DFT results

[DFT-PBEsol] Cu2SiSe3 (Cc), biaxial ε∥ = -1.6%, (010) plane: volume = 20.0 Å³/atom
[SevenNet-0 (machine-learned potential)] Zn4Se3S (P-43m): formation energy = -0.74 eV/atom
[DFT (r2SCAN)] TlCu3Se2 (C2/m), +1.5% biaxial strain in the (001) plane: volume = 19.9 Å³/atom
[DFT (r2SCAN)] GdMn2Si2 (I4/mmm), biaxial ε∥ = +1.6%, (001) plane: volume = 16.4 Å³/atom
[N12-SX] Sc5CuSe6S2 (R3m), biaxially strained by +1% in the (0001) plane, cell otherwise fixed: calculated band gap = 1.91 eV
[MACE-MPA-0 (machine-learned potential)] MgNi6Ga (P4/mmm): volume = 11.9 Å³/atom
[mTASK] Cd3CaO4 (Cmmm), lattice fixed to that of Sr3CaO4: calculated smallest direct gap = 1.007 eV
[PET-MAD-S 1.6 (machine-learned potential)] CaRhCl6 (R-3), +3.38% [0001]/[11-20] shear strain: energy relative to the unstrained cell = 1.558 meV/atom, shear stress = 0.604 GPa
[DFT (r2SCAN)] CeAg3As2 (P-3m1): volume = 20.6 Å³/atom
[DFT-PBEsol] CoNi3Si4 (R3), biaxially strained by +3% in the (11-20) plane, cell otherwise fixed: calculated band gap = 0.00 eV
[hybrid DFT (HSE06)] Pb3SnSeTe2S (Pmm2), biaxial ε∥ = +1.6%, (001) plane: calculated smallest direct gap = 0.492 eV, energy relative to the unstrained cell = 4.449 meV/atom, mean in-plane stress, positive in tension = 1.388 GPa
[DFT (r2SCAN)] Zr4In2AlGa (Cmmm), biaxial ε∥ = -1%, (001) plane (remark: doubtful: the average over energy may be far from the value at the Fermi level itself, and can even change the other way): density of states within about 0.4 eV of the Fermi level = 0.603 states/eV per atom
[DFT-PBEsol] Hg2STe (Pmc21), lattice fixed to that of Pb2STe: mean distance to the nearest neighbour = 2.553 Å, mean distance from the Hg site to its first shell of neighbours = 3.169 Å
[DFT (LDA)] MnCu4Al5 (P4/mmm): density of states within about 0.2 eV of the Fermi level = 0.375 states/eV per atom, largest spin moment on one atom = 0.848 μB
[PBEsol+DMFT] PdTe2 (P-3m1): largest lasting moment of a d shell in the paramagnet = 0.032 μB, largest instantaneous moment of a d shell = 0.818 μB, mass enhancement of the quasiparticles = 1.018
[hybrid DFT (HSE06)] AuCu2GaS4 (I-42m), +1% biaxial strain in the (001) plane: calculated band gap = 0.00 eV
[DFT (LDA)] Ta4AlW5 (P4/mmm): density of states within about 0.2 eV of the Fermi level = 0.709 states/eV per atom
[DFT (r2SCAN)] CrSi (P21/c): mean distance from the Cr site to its 13 nearest neighbours = 2.605 Å
[WC] FeAu3C6N6 (P-31m): net magnetic moment = 0.03 μB/atom
[DFT (r2SCAN)] Li2Lu2Pd2SnSi (R3m): calculated smallest direct gap = 0.983 eV
[SevenNet-l3i5 (machine-learned potential)] Hg4ZnSeTe4 (R3m): shear modulus (Hill average) = 12.80 GPa, Young's modulus (Hill average) = 34.38 GPa, elastic constant C11 = 58.12 GPa, elastic constant C12 = 27.62 GPa, elastic constant C13 = 23.26 GPa, elastic constant C33 = 62.82 GPa
[SevenNet-0 (machine-learned potential)] V2Fe2Co3 (R3m): shear modulus (Hill average) = 47.27 GPa, Young's modulus (Hill average) = 132.2 GPa, elastic constant C11 = 322.3 GPa, elastic constant C12 = 207.3 GPa, elastic constant C13 = 124.8 GPa, elastic constant C33 = 381.7 GPa
[DFT (r2SCAN)] Pd3Ag2 (P4/mmm), biaxial ε∥ = -1%, (001) plane: strain normal to the (001) plane = 1.404 %
[EV93] AgBi2S3F (P21/m) (remark: doubtful): hole mass (harmonic mean over directions) = 0.564 m_e
[rigid-ion Morse (force field)] ZnSiO3 (R32), -1.5% biaxial strain in the (0001) plane: volume = 8.8 Å³/atom; vs lab value: unstrained ZnSiO3 (C2/c): volume = 11.05 Å³/atom (diffraction)
[DFT (r2SCAN)] Cd2SSe (P3m1), +2.25% [11-20]/[1-100] shear strain: mean distance to the nearest neighbour = 2.584 Å, shortest distance from S to its first shell of neighbours = 2.550 Å, longest distance from S to its first shell of neighbours = 2.578 Å
[r2SCAN+D3(BJ)] Sn3S4Te2 (P3m1): volume = 26.0 Å³/atom
[hybrid DFT (HSE06)] Pb5ZnSTe5 (P3m1), lattice fixed to that of Hg5ZnSTe5: calculated smallest direct gap = 0.632 eV
[HSE06+D3] C10H14MgN4O8 (P-1), external pressure of 1 GPa: volume = 8.8 Å³/atom; vs lab value: C10H14MgN4O8 (P-1) at ambient pressure: volume = 9.69 Å³/atom (293 K, diffraction)
[DFT (r2SCAN)] V3MoC4 (P4/mmm): density of states within about 0.2 eV of the Fermi level = 0.531 states/eV per atom, shear modulus (Hill average) = 215.7 GPa, Young's modulus (Hill average) = 530.1 GPa, elastic constant C11 = 603.1 GPa, elastic constant C12 = 222.1 GPa, elastic constant C13 = 150.5 GPa
[optB88-vdW] SnGe11Si2 (R3m): calculated band gap = 0.00 eV
[TM] thallium bismuth sulfide (R3m): formation energy = -0.47 eV/atom